Calculated properties

Calculations on HfSi₂O₆ (C222) (-2.4% biaxial strain in the (100) plane) with WC (remark: doubtful) yield a hole effective mass (harmonic mean over directions) of 2.507 m₀.

With GLLB-SC, we obtain for HfZrSe₄ (P2₁/m) (-2% uniaxial strain along [100]) (remark: doubtful) a hole effective mass (harmonic mean over directions) of 0.542 m₀.

Calculations on BaBeTe₂ (R3̄m) with DFT (LDA) yield a hole effective mass (harmonic mean over directions) of 0.187 m₀.

Calculations on SrPbF₄ (R3̄m) (-2% biaxial strain in the (0001) plane) with DFT (PBE) yield a hole effective mass (harmonic mean over directions) of 4.870 m₀, an E(ε) − E(0) of 4.899 meV per atom and a direction-averaged in-plane stress σip (positive for tension) of -2.034 GPa.

Calculations on half-Heusler HfCoBi with DFT (r2SCAN) yield a hole effective mass (harmonic mean over directions) of 0.363 m₀.

Calculations on 2H ε-GaSe with PBE+D3 yield a hole effective mass (harmonic mean over directions) of 0.210 m₀. In experiments on it, the hole mass is 1.1 m_e (epsilon (AB stacking), in the basal plane, 85 K, ARPES).

Calculations on Zr₃Sn₃N₈ (R3̄m) with DFT (PBEsol) (remark: doubtful) yield a hole effective mass (harmonic mean over directions) of 0.966 m₀.

Calculations on MgCd₂ZnO₄ (Pm) (+0.8% biaxial strain in the (100) plane) with DFT (PBEsol) yield a hole effective mass (harmonic mean over directions) of 0.362 m₀, an E(ε) − E(0) of 0.531 meV per atom and a direction-averaged in-plane stress σip (positive for tension) of 0.706 GPa.

With DFT (PBE), we obtain for NaLiNb₂O₆ (R3) a hole effective mass (harmonic mean over directions) of 2.916 m₀.

Calculations on SnGeSe₂ (Pmn2₁) (+1.6% biaxial strain in the (010) plane) with DFT (LDA) yield a hole effective mass (harmonic mean over directions) of 0.218 m₀, an E(ε) − E(0) of 3.453 meV per atom and a direction-averaged in-plane stress σip (positive for tension) of 1.411 GPa.

With DFT (PBEsol), we obtain for ScSi₂NbO₈ (I4̄m2) (-3.6% biaxial strain in the (110) plane, other dimensions held) a hole effective mass (harmonic mean over directions) of 2.192 m₀, an E(ε) − E(0) of 49.26 meV per atom and a direction-averaged in-plane stress σip (positive for tension) of -22.55 GPa.

With DFT (PBE), we obtain for SnGePbSiO₈ (Imm2) a hole effective mass (harmonic mean over directions) of 1.571 m₀.

With DFT (PBEsol), we obtain for Sr₂AlNbO₆ (P4/mmm) (remark: doubtful) a hole effective mass (harmonic mean over directions) of 1.240 m₀.

With MS2, we obtain for Pb₇S₆Se (R3m) a hole effective mass (harmonic mean over directions) of 0.763 m₀.

With DFT (PBEsol), we obtain for Li₂H₂SeO₅ (P2₁) (-1.6% uniaxial strain along [001]) (remark: doubtful) a hole effective mass (harmonic mean over directions) of 6.096 m₀.

With DFT (PBE), we obtain for KLaTi₂O₆ (Amm2) (+3.38% shear strain between [100] and [001]) (remark: doubtful) a hole effective mass (harmonic mean over directions) of 1.305 m₀.

Calculations on CsKGe2Br6 (Pm) (on the lattice of CsRbGe2Br6) with DFT (LDA) (remark: doubtful) yield a hole effective mass (harmonic mean over directions) of 2.587 m₀.

Calculations on Zr2N2O (I4/mmm) with DFT (PBEsol) (remark: doubtful) yield a hole effective mass (harmonic mean over directions) of 0.652 m₀.

With DFT (PBE), we obtain for BaMgC2O6 (R-3c) (at 8 GPa) a hole effective mass (harmonic mean over directions) of 2.276 m₀.

Calculations on CsRbH₂ (P4/mmm) with vdW-DF-C09 yield a hole effective mass (harmonic mean over directions) of 0.441 m₀, a GH of 12.04 GPa, a polycrystalline Young's modulus (Hill) of 28.81 GPa, a c11 of 52.13 GPa and a c12 of -2.68 GPa.

Calculations on BaPbZr₂O₆ (Amm2) with DFT (PBEsol) (remark: doubtful) yield a hole effective mass (harmonic mean over directions) of 1.632 m₀.

Calculations on RbSb₂ (C2/m) with DFT (PBE) (remark: doubtful: the gap is so narrow that the bands may be inverted) yield a hole effective mass (harmonic mean over directions) of 0.696 m₀.

Calculations on SnHfSiO₆ (P2) (+1.5% uniaxial strain along [010]) with DFT (PBEsol) (remark: doubtful) yield a hole effective mass (harmonic mean over directions) of 3.247 m₀.

Calculations on Li₂TaNbO₆ (R3) (+1% biaxial strain in the (0001) plane) with DFT (PBEsol) yield a hole effective mass (harmonic mean over directions) of 1.957 m₀.

Calculations on BaB₂S₄ (Cc) (-1.2% biaxial strain in the (100) plane) with DFT (PBEsol) yield a hole effective mass (harmonic mean over directions) of 1.327 m₀, an E(ε) − E(0) of 1.739 meV per atom and a direction-averaged in-plane stress σip (positive for tension) of -1.029 GPa.

Calculations on ZnCdHgSe3 (P3m1) with r2SCAN+SOC yield a hole effective mass (harmonic mean over directions) of 0.097 m₀.

Calculations on Cs₂BiAsO₄ (C2) with DFT (PBE) (remark: doubtful) yield a hole effective mass (harmonic mean over directions) of 3.510 m₀.

With rev-vdW-DF2, we obtain for HfSnS₃Se (P3m1) (-1.2% uniaxial strain along [1-100]) a hole effective mass (harmonic mean over directions) of 0.310 m₀, an E(ε) − E(0) of 1.252 meV per atom and a tension-positive uniaxial stress of -1.431 GPa.

With DFT (PBE), we obtain for HfSiGeO₆ (P2) (remark: doubtful) a hole effective mass (harmonic mean over directions) of 2.646 m₀.

Calculations on In₂Ga₃P₂As₃ (Imm2) (at 1 GPa) with DFT (r2SCAN) yield a hole effective mass (harmonic mean over directions) of 0.144 m₀.

With DFT (r2SCAN), we obtain for Sr₃HfTi₂O₉ (P4/mmm) (at 12 GPa) (remark: doubtful) a hole effective mass (harmonic mean over directions) of 1.209 m₀.

With r2SCAN+rVV10, we obtain for Zr₂As₃NS₁₂ (Pm) (remark: doubtful) a hole effective mass (harmonic mean over directions) of 0.971 m₀.